formula; space group; case; method; remark; total magnetic moment per atom [μB/atom]; experiment
Gd2Cu6As2P3; I4/mmm; -; PBE+U; -; 1.09; -
Ba2Fe4P3Br3; Amm2; -1.5% uniaxial strain along [100]; GGA-PBEsol; -; 0.83; -
Co4PtGe; P-6m2; -; GGA-PBEsol; -; 0.92; -
Pt4Mn3Al; Im-3m; -; optB88-vdW; not the ground state; 1.63; -
Sr2ZrRuO6; C2/m; under uniaxial strain of +3% in the [100] direction; RPBE; -; 0.20; -
Hf3V2N5; R-3m; -; GGA-PBE; -; 0.14; -
EuRu2Ga10; Cmcm; -; PBE+U; -; 0.00; -
Fe2CoAl; P4/mmm; -; LAK; -; 1.71; -
inverse trirutile Cr2TeO6; -; +0.75% biaxial strain parallel to (001); GGA-PBE; not the ground state; 0.66; -
Cu3Au-type VPt3; -; -1% biaxial strain parallel to (111); GGA-PBE; -; 0.31; unstrained VPt3 (Cu3Au type, Pm-3m): saturation moment per atom = 0.0253 μB (atomically ordered)
IrAg3N; Pm-3m; -; DFT-LDA; doubtful; 0.00; -
Fe; I4/mmm; under uniaxial strain of +1.6% in the [100] direction; GGA-PBEsol; -; 0.00; Fe (bct, I4/mmm): saturation moment per atom = 2.2 μB (40 K, 0.8 nm film on MgO(001), Au capped, polarised neutron reflection)
Mg2Ag3VO6; Fddd; -; PBE+U; -; 0.00; -
Mo3ReS4Se4; P3m1; -; r²SCAN+rVV10; -; 0.07; -
CoPO4; P3121; -; r²SCAN; -; 0.67; -
SrVSb2; I4/mmm; -0.5% biaxial strain parallel to (110); GGA-PBEsol; -; 0.00; -
Cu2CdSnO4; P-3m1; -; GGA-PBEsol; -; 0.07; -
Co3Pd3In2Sn2; Pmm2; -; revPBE; -; 0.28; -
Fe3Pt2Ni; P4/mmm; lattice parameters set to Fe3Co2Ni values; GGA-PBEsol; -; 1.51; -
La2ScV; Pmm2; -; DFT-LDA; -; 0.51; -
CoPtNi2; P2/m; -; LDA (VWN); -; 0.84; -
FePd6In; P4/mmm; -; DFT-LDA; -; 0.52; -
CrPbO4; Cmmm; -1% biaxial strain parallel to (001); DFT-LDA; -; 0.33; -
NiFe; P2/m; +1.5% shear deformation between [100] and [010]; GGA-PBE; -; 1.63; unstrained NiFe (alloy, Fm-3m): saturation moment per atom = 1.64 μB (magnetic induction)
Ba4SrV5O15; P1; -; PBE+U; -; 0.12; -
EuRhGa; Pnma; -; PBE+U; -; 2.37; -
CoCaCr4O8; F-43m; -; mBJ; not the ground state; 1.07; -
Cr2O3; R-3c; -2% biaxial strain parallel to (10-10); r²SCAN; -; 0.00; -
Mn3SnO; R-3m; on the lattice of Mn3SnC; GGA-PBE; -; 0.00; -
SmSbTe; P4/nmm; -; GGA-PBE; -; 1.80; -
CoCl2; -; two-dimensional crystal, uniaxially strained in-plane by +0.5%, normal to a shortest lattice vector; PBE+U; -; 1.00; -
B20 MnSi; -; -1.6% biaxial strain parallel to (001); GGA-PBE; -; 0.46; unstrained MnSi (P213): saturation moment per atom = 0.2 μB (magnetization measurement)